First-principles data

r²SCAN gives GaIr₉Si₃Zn₅ (P6̄m2) a net moment of 0.00 μB/atom. PBEsol predicts that Zr2Ni3Ga (P63/mmc) has a net moment of 0.00 μB/atom. r²SCAN predicts that 4H-BaRuO3 (P63/mmc) has a net moment of 0.00 μB/atom. In experiments on BaRuO3 (3C cubic perovskite, Pm-3m), the saturation moment per atom is 0.16 μB. r2SCAN+rVV10 gives C₃HfSc₃ (Pm3̄m) (remark: the magnetic order is undecided) a net moment of 0.05 μB/atom.